Computed values

Q: What does PBE give for the (10-10) facet of silver(I) chloride in No. 186 (slab thickness = 14.5 Å) (remark: doubtful: it includes the strain energy of another functional's geometry)?
A: The surface energy is 0.07 J/m2.

Q: What does PBEsol give for the (11-20) facet of hexagonal close-packed yttrium (slab thickness = 5.4 Å)?
A: The work function is 2.94 eV.
Experimentally, Y (P63/mmc) has a work function of 3.23 eV.

Task: estimate the PBEsol result for Ti$_5$VO$_{10}$ in No. 38.
Answer: density of states within about 0.4 eV of the Fermi level 0.585 states/eV per atom, spin polarisation near the Fermi level 51.54 % and largest spin moment on one atom 1.526 μB

Task: estimate the PBE result for Mn substituting for W (next to 2 C and 4 N) in Nb2W2CN3 in Pm (1 in 6).
Answer: density of states within about 0.4 eV of the Fermi level 0.192 states/eV per atom, spin polarisation near the Fermi level 25.47 %, net spin moment of the cell 2.486 μB and largest spin moment on one atom 2.438 μB

Task: estimate the PBEsol result for the (0 1 0) facet of Ta$_2$AsP in No. 44 (slab thickness = 8.5 Å).
Answer: mean distance to the nearest neighbour 2.512 Å, distance between the film's outermost nuclei 7.053 Å and shortest distance between two atoms 2.443 Å

Q: What does PET-OMat-S (machine-learned potential) give for ZrSnS$_2$Se$_2$ in No. 10 (remark: doubtful: it includes the strain energy of another functional's geometry)?
A: The energy of formation is -0.85 eV/atom.

Q: What does PBEsol give for In$_2$GaAl$_2$As$_5$ in No. 160?
A: The lowest optical phonon at the zone centre (negative if imaginary) is 33.58 cm⁻¹.

Task: estimate the r²SCAN+rVV10 result for bismuth incorporated on the tellurium sublattice (BiTe) in ZrPtSe$_3$Te in No. 156 (substituted fraction x = 1/4).
Answer: density of states within about 0.4 eV of the Fermi level 0.342 states/eV per atom

Task: estimate the HSE06@PBE result for Ga$_2$AlAs$_3$ in No. 8.
Answer: calculated smallest direct gap 1.500 eV

Task: estimate the PBEsol result for cadmium incorporated on the titanium sublattice (CdTi) in alpha-titanium(III) chloride (doped with 12.5% cadmium).
Answer: net spin moment of the cell 5.994 μB and largest spin moment on one atom 0.886 μB

Q: What does PBEsol give for a neutral Ni-on-Se antisite in KNi2Se2 in I4/mmm (25-atom cell)?
A: The density of states within about 0.4 eV of the Fermi level is 1.041 states/eV per atom and the spin polarisation near the Fermi level is -1.10 %.

Task: estimate the PET-OMat-S (machine-learned potential) result for a neutral vacant germanium site (VGe) in MnP-type rhodium germanide (Ge-rich case, periodic cell with 32 atoms).
Answer: defect formation energy 2.65 eV

Task: estimate the LDA result for antimony incorporated on the tellurium sublattice (SbTe) (site 1 of 4) in WMoTe$_4$ in No. 11 (doped with 12.5% antimony).
Answer: density of states within about 0.4 eV of the Fermi level 0.344 states/eV per atom

Q: What does PBE give for the (11-20) facet of SrCaSTe in No. 160 (slab thickness = 6.6 Å)?
A: The calculated band gap is 1.30 eV.

Task: estimate the PBEsol result for tellurium incorporated on the antimony sublattice (TeSb) (site 2 of 6) in GaAl$_5$Sb$_6$ in No. 8 (doped with 8.33% tellurium).
Answer: lattice constant a 18.90 Å, lattice constant b 4.395 Å, lattice constant c 8.767 Å, mean distance from the doped site to its 4 nearest neighbours 2.757 Å and change in volume per atom 0.992 %

Task: estimate the PBE result for MgZn$_4$O$_5$ in No. 8.
Answer: lattice constant a 10.84 Å, lattice constant b 3.276 Å and lattice constant c 8.000 Å

Task: estimate the PBEsol result for a two-dimensional (2D) nanosheet of HfZrSeS$_3$.
Answer: mean distance to the nearest neighbour 2.551 Å, height between the outermost atoms 3.261 Å, lattice constant a 7.280 Å, lattice constant b 12.60 Å, mean distance from Se to its 3 nearest neighbours 2.660 Å and mean distance from S to its 3 nearest neighbours 2.540 Å

Task: estimate the PW91 result for Nb$_2$AsP in No. 44 (remark: doubtful: it includes the strain energy of another functional's geometry).
Answer: energy of formation -0.82 eV/atom

Q: What does SevenNet-l3i5+D3(BJ) (machine-learned potential) give for the (11-20) facet of Zn$_4$SSe$_3$ in No. 160 (slab thickness = 5.9 Å)?
A: The surface energy is 0.64 J/m2.

Q: What does RPBE give for the (1 1 0) facet of SnSiO$_4$ in No. 20 (slab thickness = 5.1 Å) (remark: doubtful: it includes the strain energy of another functional's geometry)?
A: The surface energy is 0.34 J/m2.

Task: estimate the r²SCAN+rVV10 result for L12 Fe$_3$Ga (remark: doubtful: it includes the strain energy of another functional's geometry).
Answer: energy of formation -0.13 eV/atom

Q: What does r2SCAN give for a neutral H interstitial in VIr3 in Pm-3m (32-atom cell, V-rich)?
A: The defect formation energy is 0.67 eV.

Task: estimate the PET-OMat-S (machine-learned potential) result for a neutral vacant titanium site (VTi) in BaAg$_2$TiS$_4$ in No. 23 (32-atom supercell, referenced to the pure elements).
Answer: defect formation energy 6.57 eV

Q: What does PET-OMat-S (machine-learned potential) give for lead selenite in No. 11?
A: The volume is 16.8 Å³/atom.
Measurements on it find a volume of 15.93 Å³/atom (diffraction).